Computed values

Within MACE-MPA-0 (machine-learned potential), hexagonal FeGe in P6/mmm (+3% uniaxial strain along [0001], other dimensions held) is found to have an energy relative to the unstrained structure of 9.218 meV/atom and a σ_uniaxial (tensile > 0) of 6.553 GPa.
Within BEEF-vdW, RhNiAgIn3 in Amm2 is found to have an average DOS within approximately ±0.2 eV of the Fermi level of 0.475 states/eV per atom.
Within SevenNet-l3i5 (machine-learned potential), Nb12O29 in C2/m (+1.6% equibiaxial strain in (100)) is found to have a volume of 14.9 Å3/atom. In experiments on unstrained Nb12O29 (C2/m), the volume is 13.96 Å³/atom (diffraction).
Within HSE06, Ta2SnO6 in C2/c (uniaxially strained by +1% along [010]) is found to have an a-axis lattice constant of 17.22 angstrom, a unit cell dimension b of 4.915 angstrom, a cell parameter along the c axis of 5.545 angstrom, a volumetric mass density of 8.162 g/cm³, a mean nearest-neighbour (NN) spacing of 1.931 angstrom and a shortest Ta–X distance (X in the first shell) of 1.865 angstrom.
Cr3Pt4Cu in P4/mmm was studied in LDA (remark: not the ground state; doubtful), where its largest single-site spin moment (m_max) equals 0.000 μB.
HgZn5S4Te2 in R3 was studied in Stillinger-Weber (force field), where its elastic stiffness constant C44 equals 28.16 GPa, its Poisson's ratio (Voigt–Reuss–Hill average) equals 0.330, its v_L (polycrystal) equals 4.931 km s⁻¹, its speed of sound (shear waves, polycrystal) equals 2.486 km s⁻¹ and its Debye temperature from elastic wave velocities equals 288.9 K.
pyrite-type ZnO2 was studied in r²SCAN, where its a-axis lattice constant equals 4.882 angstrom, its volumetric mass density equals 5.558 g/cm³, its mean nearest-neighbour (NN) spacing equals 1.695 angstrom, its shortest Zn–X distance (X in the first shell) equals 2.101 angstrom and its maximum distance from Zn to its first-shell neighbors equals 2.101 angstrom. Experiment gives ZnO2 (Pa-3) a = 4.871 Å (cubic, X-ray diffraction) and a density of 5.5 g/cm³ (298 K).
Within PBEsol, chalcopyrite AgGaS2 in I-42d (+1.6% biaxial strain in the (110) plane) is found to have a volume of 21.3 Å3/atom. Measurements on unstrained AgGaS2 (I-42d) find a volume of 21.30 Å³/atom (diffraction).
HfAl2F8 in C2/m (at the lattice parameters of HfGa2F8) was studied in PBEsol, where its average distance from the Al site to its 5 nearest neighbors equals 1.975 angstrom.
Cd2SnSiAs4 in C2 was studied in PBEsol, where its volume equals 25.8 Å3/atom.
InAl7As7P in Cm (under 4 GPa) was studied in PBEsol, where its directionally averaged hole effective mass (harmonic mean) equals 0.276 m₀.
Au7Al3 in C2/m was studied in PET-OMat-S (machine-learned potential), where its Voigt–Reuss–Hill shear modulus equals 15.03 GPa, its E_Hill equals 42.60 GPa, its Poisson's ratio (Voigt–Reuss–Hill average) equals 0.417, its v_L (polycrystal) equals 2.758 km s⁻¹, its speed of sound (shear waves, polycrystal) equals 1.043 km s⁻¹ and its Debye temperature from elastic wave velocities equals 135.6 K.
Within r²SCAN+D3(BJ), Sn2TiS4Se2 in C2/m is found to have a calculated direct band gap of 0.418 eV.
MgCdZnHgS4 in Pmm2 was studied in PBEsol, where its bulk modulus K equals 64 GPa.
Bi2Sc2O in P4/mmm (under 8 GPa) was studied in r²SCAN, where its calculated energy band gap equals 0.00 eV.
CoMn2TaO6 in P1 was studied in r²SCANh, where its largest single-site spin moment (m_max) equals 4.425 μB.
Within AM05, TiAl5TaFe2 in Cm is found to have a calculated energy band gap of 0.00 eV.
C12H8AgN5O3 in C2 was studied in r²SCAN+D3(BJ), where its a-axis lattice constant equals 27.13 angstrom, its unit cell dimension b equals 6.402 angstrom, its cell parameter along the c axis equals 3.566 angstrom, its volumetric mass density equals 2.032 g/cm³, its mean nearest-neighbour (NN) spacing equals 1.193 angstrom and its β (conventional cell) equals 93.68 °.
GaAl3P2Sb2 in Amm2 (uniaxially strained by -3% along [001]) was studied in r²SCAN, where its electron band mass equals 0.20 m₀.
Within r²SCAN+rVV10, SnC6Si in Amm2 (uniaxially strained by +1% along [010]) is found to have a maximum distance from Sn to its first-shell neighbors of 2.215 angstrom and a strain averaged over the two transverse directions of -0.264 %.
Within PBEsol+DMFT, Rh4Ni3 in Cm is found to have a largest screened d-shell local moment in the paramagnetic phase of 0.280 μB, a max. instantaneous d moment of 1.298 μB and an effective mass enhancement of 1.625.
Ge5SnSe4Te2 in Pmm2 was studied in PBEsol, where its average DOS within approximately ±0.4 eV of the Fermi level equals 0.339 states/eV per atom.
Within r²SCAN0, CsSnH in P21/m is found to have a calculated energy band gap of 1.74 eV.
Sr3V2Se7 in I4/mmm (at 3 GPa) was studied in PBEsol+DMFT, where its largest screened d-shell local moment in the paramagnetic phase equals 1.037 μB, its max. instantaneous d moment equals 2.013 μB and its effective mass enhancement equals 1.859.